First-principles data

We ran PBEsol, at 300 K with vibrations on ordered Sr0.5Ca0.5Tl7 in P4mm, No. 99 and found that its volume at 300 K with vibrations by PBEsol is 29.09 Å³ per atom.
We ran PBEsol, at 300 K with vibrations on Zn3NbN4 in P-43m and found that its volume at 300 K with vibrations by PBEsol is 12.28 Å³ per atom.
As measured, PrCoO3 (Pm-3m) has a volume of 10.80 Å³/atom (diffraction). We ran PBEsol, at 300 K with vibrations on praseodymium cobaltate in R-3c, No. 167 and found that its volume at 300 K with vibrations by PBEsol is 10.81 Å³ per atom.
When Pb2CdPd5Mg2 in I4/m, No. 87 is calculated with PBEsol, at 300 K with vibrations, the volume at 300 K with vibrations by PBEsol is 17.54 Å³ per atom.
When B1 calcium monoselenide is calculated with PBEsol, at 300 K with vibrations, the volume at 300 K with vibrations by PBEsol is 25.65 Å³ per atom.
We ran PBEsol, at 300 K with vibrations on ZnCa in Pm-3m, No. 221 and found that its volume at 300 K with vibrations by PBEsol is 24.07 Å³ per atom.
We ran PBEsol, at 300 K with vibrations on Zn3NbZr4 in Im-3m, No. 229 and found that its volume at 300 K with vibrations by PBEsol is 18.47 Å³ per atom.
In the lab, ReB2 (P63/mmc) shows a volume of 9.08 Å³/atom (diffraction). We ran PBEsol, at 300 K with vibrations on hexagonal rhenium diboride in P63/mmc, No. 194 and found that its volume at 300 K with vibrations by PBEsol is 9.07 Å³ per atom.
In the lab, TiSi2 (Fddd) shows a volume of 14.14 Å³/atom (diffraction). When C40 titanium disilicide in P6222, No. 180 is calculated with PBEsol, at 300 K with vibrations, the volume at 300 K with vibrations by PBEsol is 13.97 Å³ per atom.
Experimentally, LaSb (Fm-3m) has a volume of 34.35 Å³/atom (diffraction). When NaCl-type lanthanum monoantimonide is calculated with PBEsol, at 300 K with vibrations, the volume at 300 K with vibrations by PBEsol is 33.90 Å³ per atom.
When GaCd4Pd3 in I4/mcm, No. 140 is calculated with PBEsol, at 300 K with vibrations, the volume at 300 K with vibrations by PBEsol is 17.63 Å³ per atom.
We ran PBEsol, at 300 K with vibrations on InCd in P4/mmm, No. 123 and found that its volume at 300 K with vibrations by PBEsol is 24.05 Å³ per atom.
We ran PBEsol, at 300 K with vibrations on YB2C2 in Pbcn, No. 60 and found that its volume at 300 K with vibrations by PBEsol is 10.98 Å³ per atom.
We ran PBEsol, at 300 K with vibrations on D022 niobium trialuminide in I4/mmm, No. 139 and found that its volume at 300 K with vibrations by PBEsol is 15.82 Å³ per atom.
We ran PBEsol, at 300 K with vibrations on TaDyN2 in P63/mmc, No. 194 and found that its volume at 300 K with vibrations by PBEsol is 11.92 Å³ per atom.
We ran PBEsol, at 300 K with vibrations on MoZrC2 in P63/mmc, No. 194 and found that its volume at 300 K with vibrations by PBEsol is 11.27 Å³ per atom.
We ran PBEsol, at 300 K with vibrations on tantalum dihydride in P63mc, No. 186 and found that its volume at 300 K with vibrations by PBEsol is 7.70 Å³ per atom.
We ran PBEsol, at 300 K with vibrations on Zr3Nb6Ge2C7 in R-3m and found that its volume at 300 K with vibrations by PBEsol is 13.04 Å³ per atom.
We ran PBEsol, at 300 K with vibrations on Co12CeB6 in R-3m, No. 166 and found that its volume at 300 K with vibrations by PBEsol is 9.70 Å³ per atom.
When NiSi4P3 in Pmm2, No. 25 is calculated with PBEsol, at 300 K with vibrations, the volume at 300 K with vibrations by PBEsol is 17.86 Å³ per atom.
We ran PBEsol, at 300 K with vibrations on Zr3Hf3N in R3, No. 146 and found that its volume at 300 K with vibrations by PBEsol is 19.56 Å³ per atom.
As measured, Ga13Nb5 (Cmmm) has a volume of 15.99 Å³/atom (diffraction). When Ga13Nb5 in Cmmm, No. 65 is calculated with PBEsol, at 300 K with vibrations, the volume at 300 K with vibrations by PBEsol is 15.79 Å³ per atom.
We ran PBEsol, at 300 K with vibrations on AlZn2 in Cmmm, No. 65 and found that its volume at 300 K with vibrations by PBEsol is 15.29 Å³ per atom.
In the lab, Nb3Te4 (P63/m) shows a volume of 25.69 Å³/atom (diffraction). We ran PBEsol, at 300 K with vibrations on Nb3Te4 in P63/m, No. 176 and found that its volume at 300 K with vibrations by PBEsol is 25.49 Å³ per atom.